DFT results

FeCo3Ni3 in R3m, (11-20) surface, 4.9 Å film by DFT (PBEsol) → density of states within about 0.2 eV of the Fermi level 1.279 states/eV per atom, spin polarisation near the Fermi level -73.45 %, largest spin moment on one atom 2.940 μB
Se2Te in C2 by rev-vdW-DF2 (remark: doubtful) → onset of strong absorption (10 per μm) 0.773 eV
LaNi₃Cu₂ intermetallic in P6/mmm, neutral interstitial La, 36-atom cell, from the pure elements by PET-MAD-S 1.6 (machine-learned potential) → formation energy 0.71 eV
W₂Co₃Cu₃ intermetallic in R32 by EAM (force field) → volume 13.0 Å³ per atom
magnesium nickel bromide (Mg₂NiBr₆) in C2/m, 2D slab, 2 layers by r²SCAN+D3(BJ) → cleavage energy 0.22 J/m²
Ca₂PtAl₃ intermetallic in P6₃/mmc by MS-PBEl → density of states within about 0.4 eV of the Fermi level 0.337 states/eV per atom
YSc2In3N6 in Pmm2 by hybrid DFT (HSE06) → calculated widest gap near the Fermi level 2.344 eV, calculated gap between filled and empty levels 2.344 eV
sodium indium germanide (NaInGe) in F4̄3m, Cd incorporated on the Na sublattice, 1 in 8 by r²SCAN-L → density of states within about 0.4 eV of the Fermi level 0.149 states/eV per atom
Ti₂FePt₂CuAl₂ in P4̄m2, Li incorporated on the Cu sublattice, 1 in 4 by DFT (r2SCAN) → substitution energy -0.40 eV
SrO in P63/mmc, (10-11) surface, 11.9 Å film by hybrid DFT (HSE06) → calculated band gap 2.98 eV; vs experiment: bulk SrO (Fm-3m): band gap 5.8 eV
Sr8RhAu2 in C2/m, (110) surface, 7.6 Å film by BEEF-vdW → density of states within about 0.2 eV of the Fermi level 0.625 states/eV per atom
GeSi₁₁ in C222, neutral Li interstitial, 24-atom cell by TASK → calculated widest gap near the Fermi level 0.938 eV, calculated gap between filled and empty levels 0.000 eV
Sb₅Se₈ in F4̄3m, (001) face, 11.7 Å film by HSEsol → density of states within about 0.2 eV of the Fermi level 0.279 states/eV per atom
BaCuSn intermetallic in C2/m, (110) face, 8.3 Å film by DFT (PBEsol) → calculated band gap 0.00 eV
Ag₇Al intermetallic in I4/mmm, (100) face, 8.1 Å film by DFT (LDA) → work function 4.54 eV
Fe3As in P63/mmc, (0001) surface, 8.4 Å film by DFT (r2SCAN) → mean distance to the nearest neighbour 2.540 Å, distance between the film's outermost nuclei 6.737 Å, shortest distance between two atoms 2.496 Å
magnesium cadmium sulfide (MgCd₅S₆) in R3 by hybrid DFT (HSE06) → calculated widest gap near the Fermi level 2.558 eV, calculated gap between filled and empty levels 2.558 eV
Pd₅Au₂Cu intermetallic in Pbam by optB88-vdW → density of states within about 0.4 eV of the Fermi level 1.049 states/eV per atom
ScNiNO in Pmmm, neutral N monovacancy, 32-atom cell by DFT (r2SCAN) → density of states within about 0.4 eV of the Fermi level 0.251 states/eV per atom, net spin moment of the cell 0.001 μB, largest spin moment on one atom 1.518 μB
silver aluminum tin selenide (AgAlSnSe₄) in I4̄, Cl incorporated on the Se sublattice, 1 in 20 by hybrid DFT (HSE06) → calculated widest gap near the Fermi level 0.885 eV, calculated gap between filled and empty levels 0.885 eV, net spin moment of the cell 1 μB, largest spin moment on one atom 0.215 μB; vs experiment: undoped AgAlSnSe4 (tetragonal): band gap 1.85 eV
HgTlCl, (100) film, about 9 Å thick (on the ordered crystal's own axes), with Br for the outermost Cl by hybrid DFT (HSE06) → electron affinity 3.79 eV
Co₂PtNi₃ intermetallic in Amm2, (010) face, 7.7 Å film by optPBE-vdW → work function 4.87 eV
Al₇P₃As₄ in P1, S incorporated on the As sublattice (site 4 of 4), 1 in 8 by DFT (r2SCAN) → substitution energy 0.31 eV
MgO2 in Pa-3, Ta substituting for Mg, 1 in 8 by LAK → calculated widest gap near the Fermi level 2.147 eV, calculated gap between filled and empty levels 2.147 eV; vs experiment: MgO2 (Pa-3): optical gap 4.41 eV (nanostructure, UV-Vis absorption)